Calculated properties

r2SCAN meta-GGA run on VNi2 (space group C2/m) finished: volume = 11.1 Å³ per atom; vs experiment: VNi2 (Immm): volume 11.57 Å³/atom (diffraction)
r2SCAN meta-GGA run on Ba2SrS3 (space group Immm) finished: volume = 31.3 Å³ per atom
HSE06 hybrid DFT run on palladium(II) sulfide (space group P63/mmc, #194) finished: volume = 16.0 Å³ per atom; vs experiment: PdS (P42/m): volume 17.07 Å³/atom (diffraction)
r2SCAN meta-GGA run on Ti2Co3Ga (space group P-3m1, #164) finished: volume = 12.6 Å³ per atom
r2SCAN meta-GGA run on Ti4Zn2AlGa5 (space group Cm) finished: volume = 15.2 Å³ per atom
DFT (PBEsol) run on CoNiCu5 (space group C2/c, #15) finished: volume = 11.0 Å³ per atom
MACE-MPA-0 (machine-learned potential) run on Rb2NiBr5 (space group I4mm, #107) finished: volume = 36.0 Å³ per atom
DFT (PBEsol) run on Na3AgTe4O14 (space group C2/m, #12) finished: volume = 12.7 Å³ per atom
rev-vdW-DF2 run on HfP2O6ClF (space group P3m1, #156) finished: volume = 15.8 Å³ per atom
DFT (PBEsol) run on V5Mn6Ge (space group Cmmm) finished: volume = 11.5 Å³ per atom
vdW-DF3-opt2 run on ScSbO4 (space group P21/c, #14) finished: volume = 12.1 Å³ per atom
DFT (PBEsol) run on CuCoCl3Br (space group P1) (remark: doubtful) finished: volume = 25.3 Å³ per atom
DFT (PBEsol) run on LaCdInGaAl4 (space group P4mm, #99) finished: volume = 21.5 Å³ per atom
HSE06 hybrid DFT run on Pd4Ag2Hg (space group Immm) finished: volume = 16.4 Å³ per atom
HSE06 hybrid DFT run on CsRb3TeSSe4 (space group Cm, #8) finished: volume = 37.0 Å³ per atom
PET-OMat-S (machine-learned potential) run on NbCuSe2 (space group P63mc, #186) finished: volume = 19.2 Å³ per atom
r2SCAN meta-GGA run on Cd3SSe2 (space group P63mc) finished: volume = 27.7 Å³ per atom
r2SCAN meta-GGA run on Mo3AsP2 (space group R32, #155) finished: volume = 15.0 Å³ per atom
PET-OMat-S (machine-learned potential) run on SrYSe2F (space group P4/nmm, #129) finished: volume = 24.7 Å³ per atom
DFT (PBEsol) run on scandium(III) selenide (space group Fddd, #70) finished: volume = 23.2 Å³ per atom
r2SCAN meta-GGA run on Mg7Sn (space group I4/mmm) finished: volume = 22.5 Å³ per atom
GAM run on GaAl4PAs4 (space group Cm, #8) finished: volume = 23.3 Å³ per atom
DFT (PBEsol) run on Ti6GaN (space group R-3, #148) finished: volume = 14.8 Å³ per atom
vdW-DF-C09 run on Sc2BiSbS4 (space group C2) finished: volume = 23.8 Å³ per atom
r2SCAN meta-GGA run on Lu3In3Te5Se (space group Cm) finished: volume = 32.5 Å³ per atom
r2SCAN meta-GGA run on ZrTa2NbN4 (space group P-6m2, #187) finished: volume = 10.9 Å³ per atom
r2SCAN meta-GGA run on Ag2HgSiSeTe3 (space group Cm, #8) finished: volume = 30.1 Å³ per atom
r2SCAN meta-GGA run on AgPbAsS3 (space group P21/c, #14) finished: volume = 23.6 Å³ per atom; vs experiment: volume 22.90 Å³/atom (diffraction)
DFT (PBEsol) run on Ti2TaAlIr4Co8 (space group Fmm2, #42) finished: volume = 12.2 Å³ per atom
r2SCAN+D3(BJ) run on Ba2IrO3 (space group Immm, #71) finished: volume = 17.3 Å³ per atom
PET-OMat-S (machine-learned potential) run on copper germanide (space group Pm-3m, #221) finished: volume = 12.8 Å³ per atom
DFT (PBEsol) run on Sr3MgPd3 (space group Cmcm, #63) finished: volume = 25.3 Å³ per atom